Crystal  Space group  System  Theory  Remark  Result  lab value
SiGeS4  I-4  -1% biaxial strain in the (100) plane  LDA  -  effective mass of electrons 1.00 m0  -
LaTaO4  Pbca  +1.2% biaxial strain in the (001) plane  PET-OMAD-S (machine-learned potential)  doubtful  strain energy E$_s$ 3.023 meV per atom; average in-plane stress (tensile positive) 2.959 GPa  -
C$_{16}$H$_{22}$Br$_6$F$_2$Sb$_2$Sn  P-1  -  r2SCAN+D3(BJ)  -  effective mass of electrons 2.17 m0  -
NiAgRu6  P2/m  -  MACE-MPA-0 (machine-learned potential)  -  lowest zone-centre optic mode frequency (negative when imaginary) 64.25 cm^-1  -
GePb$_6$C$_6$Sn  R3m  -  SevenNet-0 (machine-learned potential)  without LO-TO splitting  highest phonon wavenumber at q = 0 (without LO–TO splitting) 630 cm^-1  -
Cs2MnF4  I4/mmm  -  HSE06  -  calculated electronic band gap 5.09 eV  -
PuPt$_2$  Fd-3m  -  r²SCAN  -  V/N 19.0 Å³ per atom  volume = 18.53 Å³/atom (diffraction)
CuAgAl$_2$S$_3$Te  Cm  -  HSE06  -  calculated electronic band gap 2.01 eV  -
Nb$_5$W$_4$  I4/mmm  -1% biaxial strain in the (001) plane  GGA-PBEsol  -  calculated electronic band gap 0.00 eV  -
Mg$_3$NbIr$_4$  P4/mmm  -  GGA-PBEsol  -  V/N 14.9 Å³ per atom  -
FePdNi  I4mm  -  HSE06  -  formation energy from the elements -0.21 eV per atom  -
ZrTiO$_4$ (zirconium titanate)  I-4m2  -  MACE-MPA-0 (machine-learned potential)  -  V/N 13.4 Å³ per atom  -